Simulation summary

Task: estimate the DFT-r2SCAN result for Na2SnZrTe4 (P2/m) (remark: without LO-TO splitting).
Answer: highest optical phonon frequency at Γ 188 1/cm

Task: estimate the PET-OMat-S+D3(BJ) (machine-learned potential) result for CsZnAs (#187) (remark: without LO-TO splitting).
Answer: highest optical phonon frequency at Γ 228 1/cm

Q: What does PET-OMat-S (machine-learned potential) give for Hg3SSeTe (Imm2) (remark: without LO-TO splitting)?
A: The highest optical phonon frequency at Γ is 200 1/cm.

Task: estimate the DFT-PBEsol result for Ba2LuAgO4 (P4/mmm) (on the lattice of Ba2ScAgO4) (remark: without LO-TO splitting).
Answer: highest optical phonon frequency at Γ 703 1/cm

Q: What does PET-OMat-S (machine-learned potential) give for GdPd2In (Fm-3m) (-1% biaxial strain in the (001) plane) (remark: without LO-TO splitting)?
A: The highest optical phonon frequency at Γ is 131 1/cm.

Task: estimate the vdW-DF2 result for SrCu$_3$Si$_2$ (#191) (remark: without LO-TO splitting).
Answer: highest optical phonon frequency at Γ 229 1/cm

Q: What does rVV10 give for Ti$_5$S$_2$Se$_6$Te$_2$ (#156) (ε$_{biax}$ = +2% in the (0001) plane, all other strains zero) (remark: without LO-TO splitting)?
A: The highest optical phonon frequency at Γ is 324 1/cm.

Q: What does DFT-r2SCAN give for HfNi (#129) (remark: without LO-TO splitting)?
A: The highest optical phonon frequency at Γ is 184 1/cm.

Q: What does DFT-r2SCAN give for MgSn$_2$Zn$_2$O$_5$ (#160) (remark: without LO-TO splitting)?
A: The highest optical phonon frequency at Γ is 566 1/cm.

As measured, Mg2GeO4 (Fd-3m) has a highest zone-centre phonon of 777 cm⁻¹ (powder, Raman).
Task: estimate the DFT-HSE06 result for Mg$_2$GeO$_4$ (magnesium orthogermanate) (#74) (remark: without LO-TO splitting).
Answer: highest optical phonon frequency at Γ 813 1/cm

Task: estimate the DFT-r2SCAN result for AgGaTe2O8 (C2/m) (on the lattice of AgInTe2O8) (remark: without LO-TO splitting).
Answer: highest optical phonon frequency at Γ 833 1/cm

Q: What does DFT-HSE06 give for Zn$_4$SSe$_2$Te (#25) ([100]–[010] shear strain: +1.2%) (remark: without LO-TO splitting)?
A: The highest optical phonon frequency at Γ is 288 1/cm.

Task: estimate the PET-MAD-S 1.6 (machine-learned potential) result for chalcopyrite zinc tin arsenide (ε$_{biax}$ = +1% in the (001) plane) (remark: without LO-TO splitting).
Answer: highest optical phonon frequency at Γ 231 1/cm

Q: What does DFT-r2SCAN give for SrHfO$_3$ (strontium hafnate) (#148) (remark: without LO-TO splitting)?
A: The highest optical phonon frequency at Γ is 665 1/cm.

Task: estimate the DFT-r2SCAN result for ordered HgS$_{0.5}$Te$_{0.5}$ (#156) (remark: without LO-TO splitting).
Answer: highest optical phonon frequency at Γ 265 1/cm

Q: What does PET-MAD-S 1.6 (machine-learned potential) give for Zr$_2$RuIn (#123) (remark: without LO-TO splitting)?
A: The highest optical phonon frequency at Γ is 205 1/cm.

Q: What does DFT-HSE06 give for BaRhCoSb2 (I-4m2) (remark: without LO-TO splitting)?
A: The highest optical phonon frequency at Γ is 196 1/cm.

Q: What does DFT-r2SCAN give for Pb4STe3 (C2/m) (-0.75% uniaxial strain along [010]) (remark: without LO-TO splitting)?
A: The highest optical phonon frequency at Γ is 156 1/cm.

Q: What does DFT-r2SCAN give for AuCd$_4$ (#139) (remark: without LO-TO splitting)?
A: The highest optical phonon frequency at Γ is 144 1/cm.

Task: estimate the DFT-r2SCAN result for BiTe2 (C2/m) (remark: without LO-TO splitting).
Answer: highest optical phonon frequency at Γ 151 1/cm

Task: estimate the DFT-HSE06 result for ZrZn2Ga (Fm-3m) (remark: without LO-TO splitting).
Answer: highest optical phonon frequency at Γ 189 1/cm

Task: estimate the DFT-PBEsol result for VPtGa (P63/mmc) (remark: not the ground state; doubtful; without LO-TO splitting).
Answer: highest optical phonon frequency at Γ 240 1/cm

In experiments on KAuC2 (P4/mmm), the highest zone-centre phonon is 1997 cm⁻¹ (powder, Raman).
Q: What does DFT-r2SCAN give for KAuC2 (P42/mmc) (remark: without LO-TO splitting)?
A: The highest optical phonon frequency at Γ is 2045 1/cm.

Task: estimate the DFT-PBEsol result for Pt2RhZn (Pmm2) (remark: without LO-TO splitting).
Answer: highest optical phonon frequency at Γ 212 1/cm

Q: What does r2SCAN+D3(BJ) give for CdSbI (#11) (remark: without LO-TO splitting)?
A: The highest optical phonon frequency at Γ is 194 1/cm.

Q: What does SevenNet-0 (machine-learned potential) give for YLu2ScO6 (P1) (remark: without LO-TO splitting)?
A: The highest optical phonon frequency at Γ is 622 1/cm.

Task: estimate the DFT-PBEsol result for ZnPt (#221) (remark: without LO-TO splitting).
Answer: highest optical phonon frequency at Γ 190 1/cm

Task: estimate the DFT-PBEsol result for Ag$_2$CdSnBr$_6$ (#146) (lattice parameters set to Na$_2$CdSnBr$_6$ values) (remark: without LO-TO splitting).
Answer: highest optical phonon frequency at Γ 138 1/cm

Task: estimate the DFT-PBEsol result for MoPt$_3$Zn$_2$ (#123) (remark: without LO-TO splitting).
Answer: highest optical phonon frequency at Γ 234 1/cm

In the lab, ZrO2 (monoclinic, P21/c) shows a highest zone-centre phonon of 757 cm⁻¹ (highest Raman-active mode, Raman spectroscopy).
Task: estimate the DFT-PBEsol result for ZrO$_2$ (zirconia) (#62) (remark: without LO-TO splitting).
Answer: highest optical phonon frequency at Γ 682 1/cm

Experiment gives PbTiO3 (tetragonal, P4mm) a highest zone-centre phonon of 794 cm⁻¹ (single crystal, A1(LO3) mode, Raman).
Q: What does vdW-DF3-opt1 give for cubic PbTiO3 (Pm-3m) (remark: without LO-TO splitting)?
A: The highest optical phonon frequency at Γ is 490 1/cm.

Task: estimate the DFT-PBEsol result for Ga$_2$AlBSb$_4$ (#156) (ε$_{biax}$ = +1% in the (0001) plane) (remark: without LO-TO splitting).
Answer: highest optical phonon frequency at Γ 516 1/cm